compound	space group	case	functional	remark	result	experimental value
CaCu2O3	Pmmn, No. 59	-	DFT (r2SCAN)	-	a 4.053 Å; unit cell dimension b 10.23 Å; cell length c 3.518 Å; density ρ 4.899 g/cm3; average nearest-neighbor distance 1.930 Å; smallest interatomic separation 1.856 Å	a = 9.949 Å (orthorhombic buckled two-leg ladder, 10 K, Pmmn setting, neutron powder diffraction, on the paper's own axes)
Rb2ZrCl4Br2 (010)	C2/m, No. 12	14.5 Å thin film	hybrid DFT (HSE06)	-	EA 3.3 eV	-
Sb2SeTe2	P2/m, No. 10	-	HSE06+D3	-	a 7.219 Å; unit cell dimension b 4.175 Å; cell length c 10.38 Å; density ρ 6.281 g/cm3; average nearest-neighbor distance 2.885 Å; cell angle beta (conventional cell) 102.4 deg	-
Mg3Sn5O8	Cmm2, No. 35	atomically thin sheet, layer count 1	r2SCAN+rVV10	doubtful	EA 2.9 eV	-